First-principles data

When HfZr3 (space group #187) is calculated with r2SCAN, the cell volume per atom is 23.2 Å3/atom.

We ran r2SCAN on Zr3SnC (space group #63) and found that its cell volume per atom is 19.0 Å3/atom.

We ran r²SCAN+rVV10 on Ta6Nb5 (space group #12) and found that its cell volume per atom is 17.9 Å3/atom.

We ran r²SCAN+rVV10 on CsAuSiS3 (space group #12) and found that its cell volume per atom is 28.0 Å3/atom.

We ran r²SCAN+rVV10 on MgCdTeS (space group #160) and found that its cell volume per atom is 28.4 Å3/atom.

We ran PBE0 on Ca2Hf3O8 (space group #12) and found that its cell volume per atom is 14.2 Å3/atom.

We ran r²SCAN+rVV10 on scheelite-type yttrium arsenate and found that its cell volume per atom is 11.6 Å3/atom. Measurements on YAsO4 (I41/amd) find a volume of 12.40 Å³/atom (diffraction).

When NaIn (space group #227) is calculated with r2SCAN, the cell volume per atom is 24.4 Å3/atom. Measurements on it find a volume of 24.63 Å³/atom (diffraction).

We ran r2SCAN on Pd5Te2 (space group C2/c) and found that its cell volume per atom is 18.3 Å3/atom.

When tetragonal Fe3B (space group I-4) is calculated with r2SCAN, the cell volume per atom is 9.8 Å3/atom.

When Si2Se (space group #63) is calculated with r2SCAN, the cell volume per atom is 23.6 Å3/atom.

We ran r2SCAN on Y5Pd2In4 (space group Pbam) and found that its cell volume per atom is 24.4 Å3/atom.

When Mg3TeSe2 (space group #15) is calculated with r2SCAN, the cell volume per atom is 22.5 Å3/atom.

When lithium indium tungstate (space group #15) is calculated with r2SCAN, the cell volume per atom is 11.5 Å3/atom. Measurements on it find a volume of 11.47 Å³/atom (293 K, diffraction).

We ran r2SCAN on HgAs2O6 (space group #162) and found that its cell volume per atom is 11.5 Å3/atom. Measurements on it find a volume of 11.28 Å³/atom (293 K, diffraction).

When ilmenite-type silver antimonate is calculated with HSE06+D3, the cell volume per atom is 13.5 Å3/atom. Experimentally, AgSbO3 (Fd-3m) has a volume of 13.44 Å³/atom (298 K, diffraction).